LDA gives Co2NiCu2 (R3m) (-1.5% biaxial strain parallel to (0001)) a DOS within ~0.2 eV of E_F of 0.743 states/eV per atom, a spin polarisation near the Fermi level of -53.00 % and a max. atomic spin moment m_s of 1.635 μ_B.

SCAN gives LaFeO3 (R-3c) (under 4 GPa pressure) a DOS within ~0.2 eV of E_F of 0.325 states/eV per atom, a spin polarisation near the Fermi level of -36.48 % and a max. atomic spin moment m_s of 3.538 μ_B. Experimentally, LaFeO3 (Pnma) at ambient pressure has an ordered moment of 4.6 μB (for Fe).

PBE predicts that lucabindiite (KAs4O6Cl) has a mean atomic volume of 19 Å^3/atom. Measurements on it find a volume of 17.68 Å³/atom (diffraction).

LDA (VWN) gives GaAlN2 (P3m1) (uniaxial [11-20] strain of +1%) a theoretical energy band gap of 2.8 eV.

CHGNet 0.3.0+D3(BJ) (machine-learned potential) predicts that In2O3 (Pbcn) (uniaxial [001] strain of -2.4%) has a mean atomic volume of 12 Å^3/atom. In experiments on unstrained In2O3 (R-3c), the volume is 12.61 Å³/atom (diffraction).

r2SCAN predicts that LiPd2Sb (Fm-3m) has a mean atomic volume of 16 Å^3/atom.

SevenNet-l3i5 (machine-learned potential) predicts that LiRh (P-6m2) (-2% biaxial strain parallel to (0001)) has a lowest zone-center optical phonon frequency (negative if imaginary) of 115.6 cm^-1.

PBE+D3(BJ) gives γ-InSe (R3m) a mean atomic volume of 29 Å^3/atom.

PBE predicts that HfSi (P63/mmc) (under 4.5 GPa pressure) has a cell parameter a of 3.675 Å, a unit-cell parameter c of 6.631 Å, a crystallographic density D_x of 8.844 g/cm³, an avg. NN distance r_NN of 2.693 Å, a shortest Hf–neighbor distance in the first coordination shell of 2.693 Å and a longest Hf–X distance (X = first-shell neighbor) of 2.693 Å. As measured, HfSi (FeB type, Pnma) at ambient pressure has a density of 10.27 g/cm³.

PBE predicts that NbW2Al (Fm-3m) has a crystallographic density D_x of 12.45 g/cm³, an avg. NN distance r_NN of 2.764 Å, a cell parameter a of 6.383 Å and a W-site bond length averaged over the 8 nearest neighbours of 2.764 Å.

PBE gives CdHgZn2Te4 (Cm) (uniaxial [010] strain of +3%) (remark: doubtful: the gap is so narrow that the bands may be inverted) an average electron effective mass of 0.03 m₀.

PBEsol gives Mg2SnS3 (P-3m1) a hole effective mass (harmonic mean over directions) of 0.437 m₀, a Voigt–Reuss–Hill shear modulus of 39.69 GPa, a modulus of elasticity (Hill average) of 100.5 GPa, a stiffness matrix element C11 of 115.8 GPa and a stiffness matrix element C12 of 42.78 GPa.

PBEsol gives a two-dimensional crystal of MgCdBr4 a formation energy of -1.3 eV atom⁻¹.

LDA gives SnSeTe (P63mc) (under 1.5 GPa pressure) a mean atomic volume of 26 Å^3/atom.

PBE+D2 predicts that alpha-ZrSi (Pnma) has a mean atomic volume of 17 Å^3/atom. As measured, it has a volume of 17.41 Å³/atom (diffraction).

r2SCAN gives W5Mo2C7 (Cm) (uniaxial [001] strain of +1.2%) a mean atomic volume of 10 Å^3/atom.

PBEsol predicts that Rh3Pb2Se2 (R-3m) (at 8 GPa) has a mean atomic volume of 18 Å^3/atom.

PBE predicts that RuCo2Cu (Cm) (-3% biaxial strain in the (100) plane) (remark: doubtful) has an out-of-plane strain normal to (100) of 1.900 %.

B3LYP gives TiSiO4 (Cmmm) (-3% biaxial strain parallel to (001)) a theoretical E_g^dir of 3.126 eV.

PET-MAD-S 1.6 (machine-learned potential) gives Hf5ZrN6 (P2/m) a formation energy of -1.9 eV atom⁻¹.

MACE-MPA-0 (machine-learned potential) gives NaBiHf2O6 (I-42m) a formation energy of -2.8 eV atom⁻¹.

LDA gives VHfSSe3 (P3m1) a magnetic moment of 0.1 μ_B/atom.

PBEsol gives a sheet of VSe2 (remark: doubtful) a DOS within ~0.2 eV of E_F of 0.731 states/eV per atom, a spin polarisation near the Fermi level of -11.13 % and a max. atomic spin moment m_s of 0.254 μ_B.

vdW-DF-cx predicts that Lu4RuAuAg2 (R-3m) has a mean atomic volume of 20 Å^3/atom.

PBEsol gives Li2ZnTiH8 (P-1) (+3% [001] uniaxial strain, lateral dimensions fixed) a hole effective mass (harmonic mean over directions) of 1.165 m₀, an E_strained − E_unstrained of 0.218 meV/atom and a uniaxial stress (tension positive) of 0.643 GPa.

PET-MAD-S 1.6+D3(BJ) (machine-learned potential) predicts that Si2CGe (I-42d) has a lowest zone-center optical phonon frequency (negative if imaginary) of 163.5 cm^-1.

vdW-DF-cx predicts that BaCaNb2O6 (P4mm) has a mean atomic volume of 13 Å^3/atom.

MACE-MPA-0 (machine-learned potential) predicts that Mn4AuZn3 (P4/mmm) has a formation energy of 0.0 eV atom⁻¹.

PBE predicts that ZrTi3N4 (C2/m) (uniaxial [001] strain of -1.5%) has a cell parameter a of 10.21 Å, a b-axis lattice constant of 3.081 Å, a unit-cell parameter c of 5.260 Å, a crystallographic density D_x of 5.924 g/cm³, an avg. NN distance r_NN of 2.112 Å and a shortest N–neighbor distance in the first coordination shell of 2.071 Å.

revPBE predicts that B2NP (P-4m2) (ordered Pm structure with 67% unlike-atom pairs) has a theoretical energy band gap of 0.5 eV.

PBE+D3(BJ) predicts that BiTaSe4 (P-6m2) (under biaxial strain of +3% in the (0001) plane, other dimensions fixed) has a DOS within ~0.2 eV of E_F of 0.804 states/eV per atom, an E_strained − E_unstrained of 16.95 meV/atom and an average in-plane stress (tensile positive) of 3.705 GPa.

PBEsol predicts that L12 PtNi3 (Pm-3m) (keeping the PtCu3 lattice) has an avg. NN distance r_NN of 2.593 Å and a Ni-site bond length averaged over the 12 nearest neighbours of 2.593 Å.